Calculated properties

r2SCAN predicts that phenakite-type Li2BeF4 has an a-axis lattice constant of 13.287 Å and a c-axis lattice parameter of 8.863 Å. Measurements on it find a = 13.29, c = 8.91 Å (Be2SiO4 type, single crystal, hexagonal cell, single-crystal X-ray diffraction).
PET-OMat, harmonic, on a structure that the potential relaxed and DFT didn't gives KI (#225) a TO phonon frequency at Γ of 87.2 cm-1. Measurements on KI (Fm-3m) find a zone-centre TO phonon of 101 cm⁻¹ (rock-salt, single crystal, from assignment of second-order Raman spectra).
HSE06 predicts that Ag8GeS6 (Pna21) has an a-axis lattice constant of 15.257 Å, a cell length b of 7.578 Å and a c-axis lattice parameter of 10.705 Å. In the lab, it shows a = 15.147, b = 7.47, c = 10.585 Å (298 K, powder XRD, on the paper's own axes).
HSEsol gives NaYTe4O10 (#133) a calculated band gap Eg of 4.52 eV.
B3LYP gives CsCuZrS3 (#63) a calculated band gap Eg of 2.00 eV. Experimentally, CsCuZrS3 (Cmcm) has a band gap of 1.42 eV (diffuse reflectance).
r2SCAN with independent particles and HSE06's gap, where absorption reaches 1 per μm predicts that spinel Ge3N4 (at the r2SCAN geometry) (remark: by direct transitions alone, 0.51 eV above the indirect gap) has a calculated optical gap E_opt of 3.95 eV.
HSE06+D3 predicts that monoclinic W18O49 has an enthalpy of formation of -2.01 eV atom⁻¹. In the lab, it shows a formation enthalpy of -13800 kJ/mol (monoclinic).
r2SCAN gives almandine (Fe3Al2Si3O12) a calculated band gap Eg of 0.85 eV.
LAK predicts that CrF3 (#167) (remark: in its own antiferromagnetic order) has a net spin moment of 0.00 μB per atom.
r2SCAN predicts that rock salt BaSe (remark: without LO-TO splitting) has a highest optical phonon frequency at Γ of 107 cm-1. Experiment gives it a highest zone-centre phonon of 100 cm⁻¹ (infrared reflection TO mode).
MS2 gives D03 Fe3Ga (Fm-3m) an a-axis lattice constant of 5.703 Å. When it is measured, a = 5.812 Å.
PBE gives CoGa2O4 (#74) an a-axis lattice constant of 5.838 Å, a cell length b of 6.007 Å and a c-axis lattice parameter of 8.482 Å.
revPBE+D3 gives NaAl11O17 (#194) an isotropic modulus of rigidity of 69.0 GPa, an aggregate Young's modulus of 180 GPa, an orientation-averaged Poisson's ratio of 0.304, a second-order elastic constant C11 of 321 GPa, a second-order elastic constant C12 of 124 GPa and a second-order elastic constant C13 of 64.4 GPa. In experiments on NaAl11O17 (P63/mmc), the Young's modulus is 210 GPa (beta alumina, ceramic, nominal composition), the Poisson's ratio is 0.25 (β-Al2O3), the C11 is 338 GPa (beta alumina, single crystal, inelastic neutron scattering) and the C12 is 136 GPa (beta alumina, single crystal, optical interferometry).
revTPSS predicts that rock-salt CsF (Fm-3m) has a bulk modulus B0 of 21 GPa. As measured, it has a bulk modulus of 23.89 GPa (NaCl structure, 298 K, from single-crystal elastic constants).
optB86b-vdW gives orthorhombic LaFeO3 a spin magnetic moment μS on the iron atom of 2.49 μ_B. Measurements on LaFeO3 (Pnma) find an ordered moment of 3.9 μB (orthorhombic perovskite, for Fe).
HSE06+D3 gives chalcopyrite CuFeS2 (remark: D3 may have made this false) an a-axis lattice constant of 5.251 Å and a c-axis lattice parameter of 10.344 Å. Measurements on it find a = 5.299, c = 10.434 Å (chalcopyrite).